{"formula": "CuAl2-type In2Ag", "experiment": "volume 22.17 Å³/atom (diffraction)", "xc": "hybrid DFT (HSE06)", "average volume per atom [Å³/atom]": 23}
{"formula": "Sc5Ag4Zn", "sg": "P4/mmm", "xc": "hybrid DFT (HSE06)", "formation enthalpy [eV/atom]": -0.3}
{"formula": "Cs2YScO4", "sg": "P-3m1", "xc": "SevenNet-l3i5 (machine-learned potential)", "elastic modulus C44 [GPa]": 24.25, "Voigt-Reuss-Hill Poisson ratio ν_VRH": 0.290, "aggregate compressional wave velocity V_P [km s⁻¹]": 5.062, "polycrystalline shear wave velocity [km s⁻¹]": 2.753, "Debye temperature from elastic constants [K]": 350.9}
{"formula": "CoTi3Hf3Sb2", "sg": "P-62m", "xc": "hybrid DFT (HSE06)", "elastic modulus C33 [GPa]": 217.9, "elastic modulus C44 [GPa]": 83.56, "Voigt-Reuss-Hill Poisson ratio ν_VRH": 0.261, "aggregate compressional wave velocity V_P [km s⁻¹]": 4.984, "polycrystalline shear wave velocity [km s⁻¹]": 2.833, "Debye temperature from elastic constants [K]": 352.4}
{"formula": "AlPt12Fe3", "sg": "P4/mmm", "xc": "DFT (r2SCAN)", "remark": "not the ground state", "density of states within about 0.4 eV of the Fermi energy [states/eV per atom]": 0.740, "spin polarization ratio near the Fermi energy [%]": -18.96, "maximum site-projected spin moment [Bohr magnetons]": 3.547}
{"formula": "PbAu7", "sg": "Fm-3m", "xc": "PET-OMat-S (machine-learned potential)", "remark": "without LO-TO splitting", "top zone-centre optical mode [cm⁻¹]": 126}
{"formula": "PbRb2Br4", "sg": "C2/m", "xc": "DFT (r2SCAN)", "remark": "doubtful", "conduction-band effective mass [m₀]": 0.65}
{"formula": "ZnAg3KC6N6", "sg": "P312", "xc": "DFT (r2SCAN)", "remark": "doubtful: it relaxed to a cell whose proportions differ from the given one's by over 8%", "calculated energy gap [eV]": 2.6}
{"formula": "K4OBr2", "sg": "I4/mmm", "case": "+1% uniaxial strain along [110]", "xc": "HSE06@PBE", "calculated smallest direct gap [eV]": 2.482}
{"formula": "SnHg5SeTe5", "sg": "Pm", "xc": "PET-OMat-S (machine-learned potential)", "remark": "without LO-TO splitting", "top zone-centre optical mode [cm⁻¹]": 168}
{"formula": "CI2Se4", "sg": "Pna21", "case": "P = 4 GPa", "xc": "rVV10", "average volume per atom [Å³/atom]": 26}
{"formula": "IrMnZr", "sg": "Imma", "xc": "BLYP", "density of states within about 0.2 eV of the Fermi energy [states/eV per atom]": 0.995, "maximum site-projected spin moment [Bohr magnetons]": 2.108}